Simulation summary

DFT (PBEsol) run on Mn2SiGe in P21, ε_biax = -0.8% in the (001) plane finished: net spin moment = 0.5 μB/atom [experimental value: unstrained MnSi0.5Ge0.5 (alloy, B20 cubic chiral, P213): saturation moment per atom 0.5 μB (high-field magnetization)]
SOGGA run on Sc2RuRhCo4C2 in I4/mmm finished: net spin moment = 0.1 μB/atom